Computed values

## ZrWO<sub>5</sub> (space group I4mm)
PET-MAD-S 1.6 (machine-learned potential) results
volume: 19 Å³/atom

## zinc-blende InSb (space group F-43m)
PET-OMat-S (machine-learned potential) results
shear modulus (Hill average): 16.37 GPa
Young's modulus (Hill average): 42.87 GPa
elastic constant C11: 50.13 GPa
elastic constant C12: 31.20 GPa
elastic constant C44: 23.61 GPa
Poisson's ratio (Hill average): 0.309
measured: shear modulus 23 GPa (isotropic average), Young's modulus 61.9 GPa (zincblende, isotropic polycrystal average), C11 67.2 GPa (zincblende, 298 K), C12 35.8 GPa (zincblende), C44 30.2 GPa (single crystal, 300 K), Poisson's ratio 0.27 (sphalerite)

## ordered VSe<sub>1.5</sub>Te<sub>0.5</sub>, atomically thin sheet
DFT-PBEsol results
remark: doubtful
ionization potential: 5.1 eV

## BaSrHfZrO<sub>6</sub> (space group Pmmm)
DFT-r2SCAN results
remark: doubtful: it includes the strain energy of another functional's geometry
formation energy: -3.7 eV/atom

## CsCl-type BeCo
DFT-HSE06 results
largest spin moment on one atom: 0.388 μB

## CaH<sub>4</sub>ZnO<sub>4</sub>, atomically thin sheet
DFT-PBE results
electron affinity: 1.5 eV

## MnRu<sub>2</sub>CoGe<sub>2</sub> (space group P3m1)
LAK results
calculated band gap: 0.0 eV

## Hf<sub>2</sub>ZrCrN<sub>4</sub> (space group Pmm2)
DFT-r2SCAN results
magnetic moment: 0.4 μB/atom

## ScNbO4 (space group P-4m2), at 20 GPa
DFT-HSE06 results
calculated band gap: 3.3 eV
measured: ScNbO4 (monoclinic wolframite-type, P2/c) at ambient pressure: band gap 4.8 eV (powder, UV-vis diffuse reflectance)

## SrHfO3 (space group Imma), -3% biaxial strain in the (001) plane
HSE06@PBE results
calculated band gap: 5.6 eV
measured: unstrained SrHfO3 (cubic perovskite, Pm-3m): band gap 6.1 eV

## CoRuGeSi (space group P4mm)
PET-OMat-S (machine-learned potential) results
volume: 13 Å³/atom

## CsYTi2O6 (space group P4/mmm)
SevenNet-0 (machine-learned potential) results
remark: without LO-TO splitting
highest zone-center phonon: 755 cm-1

## WVSSe<sub>3</sub>, atomically thin sheet, lattice parameters set to WMoSSe<sub>3</sub> values
DFT-PBEsol results
density of states within about 0.2 eV of the Fermi level: 0.665 states/eV per atom

## WZ GaAs
DFT-PBEsol results
shear modulus (Hill average): 40.16 GPa
Young's modulus (Hill average): 100.1 GPa
elastic constant C11: 124.2 GPa
elastic constant C12: 42.47 GPa
elastic constant C13: 29.28 GPa
measured: GaAs (F-43m): shear modulus 46.6 GPa, Young's modulus 117 GPa

## GaS, atomically thin sheet
rSCAN results
ionization potential: 6.5 eV

## SrCo<sub>2</sub>Ge<sub>2</sub>O<sub>8</sub> (space group P1)
PBE+U results
lattice constant a: 5.402 Å
lattice constant b: 5.449 Å
lattice constant c: 7.955 Å